DFT results

According to r2SCAN, chalcopyrite BeSnAs2 has a lattice parameter along the a axis of 5.612 Å, a c lattice constant of 11.29 Å, a mass per unit volume of 5.182 g cm⁻³, an avg. NN distance r_NN of 2.363 Å and a shortest interatomic distance of 2.278 Å. Experimentally, MgH2 (P42/mnm) has a volume of 10.27 Å³/atom (diffraction). According to PBEsol, α-MgH2 in P42/mnm has an average volume per atom of 10.0 Å3/atom. According to r2SCAN, La2ScInO6 in P21/c (remark: doubtful) has an electron band mass of 1.39 m₀. According to LDA, LiGaGe(11-20) surface in #186 (6.3 Å thick layer) (remark: doubtful: it includes the strain energy of another functional's geometry) has a surface energy of 0.92 J/m2. According to r²SCAN+rVV10, IrNi3(11-20) surface in #166 (6.5 Å thick layer) has a computed energy band gap of 0.00 eV. At the PBE level, a (10-10)-oriented slab of RuAl2 (thickness ≈ 15 Å, indexed as {211} in the underlying cubic cell, Ge substituted for the outermost Al) shows a density of states within about 0.2 eV of the Fermi energy of 0.599 states/eV per atom. At the MACE-MPA-0+D3(BJ) (machine-learned potential) level, a neutral N interstitial in GeSi5N8 in Pm (28-atom cell, from the pure elements) shows an E_f of 4.34 eV. At the r2SCAN level, an isolated sheet of lead monosulfide shows a harmonic average of the effective mass of holes over crystal directions of 0.193 m₀. At the LDA level, Ag5HgSn2 in #6 shows a density of states within about 0.4 eV of the Fermi energy of 0.266 states/eV per atom. According to vdW-DF, CoNiB(110) surface in #69 (7.1 Å thick layer) has a density of states within about 0.2 eV of the Fermi energy of 0.979 states/eV per atom, a spin polarization near E_F of -41.75 % and a max. atomic spin moment m_s of 1.177 μB. According to MACE-MPA-0 (machine-learned potential), In5GaN6 in #8 has a formation energy of -0.03 eV atom⁻¹. At the PBEsol+D3(BJ) level, a (11-20) film of CsMgCl3 (about 7 Å thick (on the ordered crystal's own axes)) shows an ionization potential (IP) of 6.78 eV. At the PBEsol level, Ga2AlNP2(11-20) surface in #156 (7.3 Å thick layer) shows a surface energy of 0.60 J/m2. At the r2SCAN level, neutral antisite Cu on the Te sublattice in Cu2InGaTe4 in #82 (supercell size: 32 atoms, reference: pure elements) shows an E_f of 2.86 eV. At the HSEsol level, InAlAsSb(11-20) surface in #160 (4.3 Å thick layer) shows a computed minimum direct energy gap of 2.269 eV. At the PBE level, ordered CdSe0.2Te0.8(11-20) surface in #160 (6.9 Å thick layer) shows a CBM depth below vacuum of 3.92 eV. At the LDA level, neutral antisite Sb on the Se sublattice in a sheet of Sb2Se2Te (supercell size: 35 atoms, reference: pure elements) (remark: doubtful: it includes the strain energy of another functional's geometry) shows an E_f of 1.11 eV. According to WC, the (10-10) surface of Ti2HfCN2 in P-3m1 (10.6 Å film) has a WF of 3.65 eV. According to PBE, yttrium monoaluminate in #146 has a lattice parameter along the a axis of 5.203 Å and a c lattice constant of 15.82 Å. At the PW91 level, GeSiO4 in P-421m shows a computed largest gap near E_F of 2.580 eV and a computed ε(lowest unoccupied) − ε(highest occupied) of 2.580 eV. At the PBE+D3(BJ) level, CdHgZnS3(010) surface in #44 (5.9 Å thick layer) (remark: doubtful: it includes the strain energy of another functional's geometry) shows a surface energy of 0.65 J/m2. At the PET-OMat-S (machine-learned potential) level, NaLiV2O6(001) surface in #15 (8.0 Å thick layer) shows a surface energy of 0.35 J/m2. At the LDA level, a sheet of 2H-NbS2 in P63/mmc (4 layers) shows a density of states within about 0.2 eV of the Fermi energy of 0.912 states/eV per atom. At the PBE+D3(BJ) level, an isolated sheet of BiSbSeTe2 in #160 (3L) shows an avg. NN distance r_NN of 3.014 Å, a distance between the outermost atomic planes of 26.88 Å and an average layer-to-layer distance of 9.871 Å.